First-principles data

r²SCAN+rVV10 predicts that Si$_{4}$TeBr$_{6}$ (space group I$\bar{4}$) has a magnetic moment per atom of 0.0 μB/atom.
HSE06 predicts that silicon carbide (SiC) (space group P$\bar{3}$m1) has a calculated minimum direct band gap of 4.09 eV. Experiment gives SiC (3C, F-43m) a smallest direct gap of 6.0 eV (298 K).
HSEsol predicts that Ca$_{2}$PdSnS$_{6}$O$_{24}$ (space group R3) has a calculated minimum direct band gap of 3.12 eV, a calculated E$_{gap}$ with SO coupling of 3.03 eV, a density of 3.09 g/cc and an energy above the convex hull of competing phases of 23 meV atom⁻¹.
r²SCAN predicts that Y$_{2}$OS$_{2}$ (space group Pnma) has a V/N of 20 Å³ per atom. As measured, Y2OS2 (P21/c) has a volume of 19.20 Å³/atom (293 K, diffraction).
r²SCAN gives Fe$_{3}$Mo$_{2}$WGe$_{3}$ (space group P3m1) a bulk elastic modulus of 224 GPa.
r²SCAN+rVV10 gives gallium dichloride (GaCl$_{2}$) (space group Pnna) a self-trapping energy for holes of 1.04 eV and an energy of the self-trapped hole level above the valence band maximum of 2.65 eV.
derived from a search for surface states (r²SCAN) predicts that CdMg$_{4}$O$_{5}$ (space group I4/m) (remark: may differ on a face or cut of like energy) has a surface band gap as a percentage of the bulk gap at the semi-local level of 83 %.
r²SCAN predicts that SrLa4Al6O16 (space group Pm) has an ion-clamped dielectric constant (r²SCAN) of 3.81.
r²SCAN predicts that VCrAlO$_{7}$ (space group P$\bar{1}$) has a bulk elastic modulus of 107 GPa.
r²SCAN predicts that the (012) surface of Ti4Ge3Si (space group P21/m) has a surface energy σ of 1.5 J m⁻².
r²SCAN predicts that pyrochlore Pt$_{2}$Sm$_{2}$O$_{7}$ has a V/N of 13 Å³ per atom.
r²SCAN predicts that Zr3UC4 (space group I4132) has a bulk elastic modulus of 226 GPa.
r²SCAN predicts that Pt$_{6}$Nb$_{4}$Ti$_{5}$B$_{18}$ (space group R$\bar{3}$m) (remark: the magnetic order is undecided) has a maximum local magnetic moment of 0.16 μB, a magnetisation μ$_{0M}$ of 0.01 T, an absolute spin polarisation at the Fermi level of 9 % and a lowest energy among non-FM spin configurations, referenced to FM of 2 meV per magnetic atom.
r²SCAN predicts that the (101) surface of Sr2SnO4 (space group Pbam) has a surface energy σ of 0.8 J m⁻².
r²SCAN gives Ni2Sb (space group P4/nmm) a V/N of 14 Å³ per atom.
r²SCAN+rVV10 predicts that the (112) surface of Cu3Au2 (space group I4/mmm) has a surface energy σ of 1.7 J m⁻². In the lab, Cu0.6Au0.4 (alloy) shows a mean surface energy of 0.93 J/m² (1123 K).
r²SCAN predicts that Sc2SiSb (space group Cmcm) has a density of 4.59 g/cc, an energy above the convex hull of competing phases of 96 meV atom⁻¹, a cohesive energy of 4.72 eV per atom and a DOS(E$_{F}$) of 0.30 per eV per atom.
RPBE gives the (001) facet of Pb$_{3}$Ni (space group Pnma) (remark: relaxed again to an a axis 8% longer than its try's) a RPBE ΔE$_{ads}$(*H) of 0.26 eV.
the study of a defect (r²SCAN+rVV10, against HSE06's band edges, with one trapped carrier's self-interaction removed) predicts that a substitutional Si impurity at the P site in RbPSeS$_{2}$ (space group Immm) has a mid-gap defect formation energy in the most favourable chemical-potential limit of 0.95 eV.
r²SCAN+rVV10 gives Ca6Ga2As2Se5 (space group P63/mmc) a density of 4.15 g/cc, an energy above the convex hull of competing phases of 12 meV atom⁻¹ and a cohesive energy of 4.40 eV per atom.
r²SCAN predicts that CuLiSb (space group F$\bar{4}$3m) has a magnetic moment per atom of 0.0 μB/atom.
HSE06 gives Hf$_{2}$GeSiO$_{8}$ (space group I$\bar{4}$m2) a calculated band gap of 6.9 eV.
r²SCAN gives TlAlO2 (space group R32) a ΔH$_{f}$ of -2.3 eV per atom.
HSE06 predicts that HfSrTeO$_{6}$ (space group P312) has a calculated band gap of 4.6 eV.